Calculated properties

When Ag$_2$ZnSnS$_4$ (#112) is calculated with MACE-MPA-0 (machine-learned potential), the shear modulus (Hill average) is 15.06 GPa, the Young's modulus (Hill average) is 41.11 GPa, the elastic constant C11 is 62.74 GPa, the elastic constant C12 is 47.77 GPa, the elastic constant C13 is 45.32 GPa and the elastic constant C33 is 56.76 GPa.

We ran SevenNet-l3i5 (machine-learned potential) on Hf2CrMn (Fm-3m) and found that its shear modulus (Hill average) is 14.99 GPa, its Young's modulus (Hill average) is 43.50 GPa, its elastic constant C11 is 197.8 GPa, its elastic constant C12 is 123.4 GPa, its elastic constant C44 is 7.28 GPa and its Poisson's ratio (Hill average) is 0.451.

When Co$_2$Al$_3$ (#164) (ε$_{biax}$ = -2% in the (11$\bar{2}$0) plane) is calculated with DFT-PBEsol, the density of states within about 0.2 eV of the Fermi level is 0.760 states/eV per atom, the energy relative to the unstrained cell is 10.75 meV/atom and the mean in-plane stress, positive in tension is -6.682 GPa.

When Bi$_3$O (#193) is calculated with DFT (LDA) (remark: doubtful: it includes the strain energy of another functional's geometry), the energy of formation is -0.38 eV per atom.

Measurements on unstrained TiZrO4 (alloy, Pbcn) find a band gap of 3.65 eV (diffuse reflectance at room temperature). We ran hybrid DFT (HSE06) on TiZrO4 (C2/m) (+1.5% uniaxial strain along [001]) and found that its calculated band gap is 4.71 eV.

We ran PBEsol+D3 on Cs$_2$PbF$_2$I$_4$ (#139) and found that its volume is 37.9 Å³ per atom.

We ran DFT (r2SCAN) on Ti$_5$Ga (#65) (fixed Ti$_5$Sn cell) and found that its elastic Debye temperature is 306.5 K.

When LiYbCu$_2$P$_2$ (#164) is calculated with DFT (r2SCAN), the elastic constant C44 is 50.24 GPa, the Poisson's ratio (Hill average) is 0.239, the longitudinal speed of sound in a polycrystal is 4.961 km/s, the transverse speed of sound in a polycrystal is 2.905 km/s and the elastic Debye temperature is 391.1 K.